Simulation summary

LAK run on zirconium nitride in No. 194 finished: density of states at the Fermi level = 0.300 states/eV per atom
SCAN run on sodium antimonide in No. 25 finished: calculated energy gap = 0.00 eV [lab value: Na3Sb (hexagonal, Na3As type, P63/mmc): band gap 1.1 eV (n-type)]
PBEsol run on Mg6O7Zn in No. 166 finished: static relative permittivity = 11.6
PBE+D3(BJ) run on BiBrSn in No. 156 finished: mean atomic volume = 33.3 Å3/atom
LAK run on Pd5PbSn in R3m finished: electronic density of states near the Fermi level (within about 0.2 eV) = 0.495 states/eV per atom
PBE run on Al2NiRu in No. 123 finished: electronic density of states near the Fermi level (within about 0.2 eV) = 0.351 states/eV per atom, mean magnitude of the group velocity on the Fermi surface = 5.280 10⁵ m/s
PBEsol run on CoAg3 in Pmm2, +3% uniaxial strain along [100] finished: net magnetization = 0.41 μB per atom
PET-MAD-S 1.6 (machine-learned potential) run on Ba3SiS in P3m1, at 2 GPa finished: mean atomic volume = 35.0 Å3/atom
r²SCAN run on SrCuSb in P63/mmc, +1% biaxial strain in the (0001) plane finished: strain along the (0001) plane normal = -0.693 %
rev-vdW-DF2 run on WZrSe3Te in P3m1 finished: calculated energy gap = 0.00 eV
PBEsol run on ilmenite sodium niobate finished: calculated minimum vertical band gap = 4.126 eV [lab value: NaNbO3 (Pbcm): smallest direct gap 4.45 eV (295 K, spectroscopic ellipsometry)]
PET-OMat-S (machine-learned potential) run on O8SiTi3 in No. 12 finished: mean atomic volume = 10.0 Å3/atom
HSE06 run on ClNZn2 in No. 156 finished: calculated energy gap = 1.11 eV [lab value: ClNZn2 (Pna21): band gap 3.21 eV]
PBEsol run on ordered Sn0.5Si0.5O2 in No. 7, +4.5% biaxial strain in the (001) plane finished: ΔE vs. the undeformed cell = 5.342 meV/atom, direction-averaged in-plane stress σip (positive for tension) = 1.358 GPa
HSE06 run on titanium dioxide in No. 137, on the lattice of HfO2 finished: calculated minimum vertical band gap = 3.607 eV [lab value: unstrained TiO2 (anatase, I41/amd): smallest direct gap 3.5 eV]
PBEsol run on NbNiSi in No. 216 finished: D_calc = 6.744 g cm⁻³, avg. NN distance rNN = 2.431 Å, a-axis lattice constant = 5.614 Å, average nearest-neighbor distance at the 4-coordinate Nb site = 2.431 Å